Calculated properties

δ-gallium selenide, +2% uniaxial strain along [11-20], other dimensions held
functional: RS-DDH
theoretical smallest direct gap: 1.674 eV
experiment: GaSe (P63mc): band gap 2.3 eV (film, 3 layers, 77 K, scanning tunnelling spectroscopy)